langbeinite-type K2Ni2(SO4)3: theory against experiment

Volume
- calculated, r2SCAN+U: 12.59 Å³/atom
- experiment: 12.55 Å³/atom (diffraction)